DFT results

In the lab, ScAl3 (Pm-3m) shows a bulk modulus of 91.5 GPa (L12 ordered cubic, 298 K). Calculations on L12 ScAl3 (space group Pm-3m) with GGA-PBE yield a bulk elastic modulus of 87 GPa.
With r2SCAN meta-GGA, we obtain for Y₂CuSi₃ (yttrium copper silicide) (space group Pmm2) a bulk elastic modulus of 104 GPa.
Calculations on PaBC (space group I4₁/amd) with r2SCAN meta-GGA yield a bulk elastic modulus of 221 GPa.
Calculations on GdPt3 (space group Pm-3m) with r2SCAN meta-GGA yield a bulk elastic modulus of 182 GPa.
With r2SCAN meta-GGA, we obtain for ZrRuB (zirconium ruthenium boride) (space group P6̄2m) a bulk elastic modulus of 236 GPa.
Calculations on ZnCN₂ (space group I4̄2d) with r2SCAN+rVV10 yield a bulk elastic modulus of 81 GPa.
With GGA-PBE, we obtain for Li5Cu2C12 (space group P-3m1) a bulk elastic modulus of 95 GPa.
In experiments on LuVO4 (I41/amd), the bulk modulus is 147 GPa (powder, high-pressure X-ray diffraction in methanol-ethanol). Calculations on zircon-type LuVO4 (space group I41/amd) with r2SCAN meta-GGA yield a bulk elastic modulus of 151 GPa.
Calculations on FeGa₂Se₄ (iron gallium selenide) (space group I4̄) with r2SCAN+rVV10 yield a bulk elastic modulus of 44 GPa.
Calculations on NiAs-type IrSn (no spin) with r2SCAN meta-GGA yield a bulk elastic modulus of 173 GPa.
With r2SCAN meta-GGA, we obtain for La3Pd4Zn4 (space group Immm) a bulk elastic modulus of 86 GPa.
Calculations on Pb(SCN)Cl (space group Pnma) with r2SCAN+rVV10 yield a bulk elastic modulus of 36 GPa.